First-principles data

At the LDA level, AuPdIn (P6_3/mmc) shows a density of electronic states g(E) within roughly 0.2 eV on either side of the Fermi level of 0.321 states/eV per atom.
At the PBE+D3(BJ) level, TaPI (P-6m2) (P-6m2 order with 30% unlike pairs) shows a density of electronic states g(E) within roughly 0.4 eV on either side of the Fermi level of 0.598 states/eV per atom.
At the LDA level, ordered CdS0.5Se0.5 (P4/mmm) shows a ΔHf of -0.51 eV atom⁻¹.
At the MACE-MPA-0 (machine-learned potential) level, ordered Cd0.8Zn0.2O (I4/m) shows a stiffness matrix element C44 of 47.84 GPa, a VRH Poisson's ratio of 0.339, a longitudinal sound velocity vl (polycrystalline) of 4.998 km/s, a polycrystalline transverse sound velocity of 2.465 km/s and an elastic-constant Debye temperature TD of 351.2 K.
According to GGA-PBEsol, defect chalcopyrite mercury selenogallate (-3% biaxial strain parallel to (110), zero out-of-plane strain) has a hole eff. mass (directional harmonic avg.) of 0.192 mₑ, a strain energy per atom of 14.67 meV/atom and an average in-plane stress (tensile positive) of -3.144 GPa.
According to WC, an ultrathin sheet of copper monoxide has a density of electronic states g(E) within roughly 0.2 eV on either side of the Fermi level of 0.428 states/eV per atom.
Experimentally, TiO2 (P42/mnm) has a highest zone-centre phonon of 828 cm⁻¹ (300 K, polarised Raman). According to Buckingham (force field), rutile titanium(IV) oxide (P4_2/mnm) (remark: without LO-TO splitting) has a highest-frequency Γ mode without LO–TO splitting of 870 cm^-1.
At the r²SCAN level, a sheet of Sb2Ge3O9 (+1.5% uniaxial strain in its plane, at right angles to a shortest lattice vector) shows a cell length a of 7.334 Å, a b of 7.269 Å, an average nearest-neighbor distance ⟨dNN⟩ of 1.775 Å, a thickness d from the bottommost to the topmost atom of 4.793 Å, a d_min(O–first shell) of 1.744 Å and a longest O–neighbour distance in the first coordination sphere of 1.947 Å.